Calculated properties

PBE predicts that wurtzite GaAs has a volume of 24 Å³/atom. In the lab, GaAs (F-43m) shows a volume of 22.59 Å³/atom (diffraction).